First-principles data

DFT (PBEsol) run on CoCuAl (space group Pmmm) finished: energy of formation = 0.3 eV per atom
DFT-LDA run on YSc6GaN8 (space group C2/m) (remark: doubtful: it includes the strain energy of another functional's geometry) finished: energy of formation = -2.0 eV per atom
MACE-MPA-0 (machine-learned potential) run on SrCaPI (space group Pmm2) finished: energy of formation = -1.2 eV per atom
DFT (PBE) run on Mn3Co6In2Sb (space group P-3m1) finished: energy of formation = 0.0 eV per atom
DFT (PBE) run on Ni3ZnSi (space group Pm-3m) finished: energy of formation = 0.3 eV per atom
AM05 run on NaLi5As2 (space group P3m1) (remark: doubtful: it includes the strain energy of another functional's geometry) finished: energy of formation = -0.6 eV per atom
SCAN run on NiHfO3 (space group R-3), FM state (remark: doubtful: it includes the strain energy of another functional's geometry) finished: energy of formation = -2.8 eV per atom
r2SCAN+D3(BJ) run on LiCuH2 (space group R-3m), R-3m symmetry prior to optimization (remark: doubtful: it includes the strain energy of another functional's geometry) finished: energy of formation = -0.1 eV per atom
DFT (PBEsol) run on AlB2-type ThAl2 finished: energy of formation = -0.4 eV per atom [observed: formation enthalpy -140 kJ/mol (298 K, direct synthesis calorimetry)]
AM05 run on AuHgSn8 (space group C222) finished: energy of formation = -0.1 eV per atom
DFT (PBEsol) run on Ge2Sb2S5, atomically thin sheet finished: energy of formation = -0.3 eV per atom
PET-OMat-S (machine-learned potential) run on Si8C3Ge5 (space group Cm) finished: energy of formation = 0.3 eV per atom
revPBE run on B20 PtAl (space group P213) (remark: doubtful: it includes the strain energy of another functional's geometry) finished: energy of formation = -1.0 eV per atom [observed: formation enthalpy -47.95 kcal/mol (298 K)]
SCAN run on VSe (space group Fm-3m), started as rocksalt (remark: not the ground state; doubtful: it includes the strain energy of another functional's geometry) finished: energy of formation = -0.8 eV per atom
MACE-MPA-0 (machine-learned potential) run on Hf6CO (space group P312) finished: energy of formation = -1.0 eV per atom
RPBE run on ZrNb2MoN4 (space group Cm) (remark: doubtful: it includes the strain energy of another functional's geometry) finished: energy of formation = -0.8 eV per atom
MACE-MPA-0 (machine-learned potential) run on CoFe (space group R-3m) finished: energy of formation = 0.1 eV per atom
SCAN run on GaInPAs (space group R3m) (remark: doubtful: it includes the strain energy of another functional's geometry) finished: energy of formation = -0.3 eV per atom
PBE+D3(BJ) run on In3Ga4AlAs8 (space group Pm) (remark: doubtful: it includes the strain energy of another functional's geometry) finished: energy of formation = -0.2 eV per atom
DFT (PBEsol) run on Sr2ScTaO6 (space group C2/c) finished: energy of formation = -3.3 eV per atom
PBE+U run on LiMnMo2O8 (space group C2/c) finished: energy of formation = -2.1 eV per atom
r2SCAN meta-GGA run on NbVS5 (space group Pmn21) (remark: doubtful: it relaxed to a cell whose proportions differ from the given one's by over 8%) finished: energy of formation = -0.7 eV per atom
DFT (PBEsol) run on CuCoTiO4 (space group Imma) finished: energy of formation = -1.8 eV per atom
PET-OMat-S (machine-learned potential) run on In2GaAs2Sb (space group Imm2) finished: energy of formation = -0.2 eV per atom
PET-OMat-S (machine-learned potential) run on ScZn3C2 (space group P6/mmm) finished: energy of formation = 0.7 eV per atom
r2SCAN meta-GGA run on tetragonal Ta5Si3, I4/mcm symmetry prior to optimization (remark: doubtful: it includes the strain energy of another functional's geometry) finished: energy of formation = -0.7 eV per atom [observed: formation enthalpy -76 kcal/mol (298 K)]
DFT (PBE) run on Pb2ZrTiO6 (space group Imm2) (remark: doubtful: it includes the strain energy of another functional's geometry) finished: energy of formation = -2.4 eV per atom
PET-MAD-S 1.6 (machine-learned potential) run on α-RbAlF4 (space group P4/mbm) finished: energy of formation = -3.7 eV per atom
r2SCAN+rVV10 run on Sn2S3Te (space group P3m1) (remark: doubtful: it includes the strain energy of another functional's geometry) finished: energy of formation = -0.4 eV per atom
MACE-MPA-0 (machine-learned potential) run on inverse Heusler Mn2CoAl (space group F-43m) finished: energy of formation = -0.3 eV per atom
DFT (PBEsol) run on Mn2Fe2N (space group Cmmm) finished: energy of formation = -0.1 eV per atom
DFT (PBEsol) run on Ti2MoRu3 (space group P4/mmm) finished: energy of formation = -0.4 eV per atom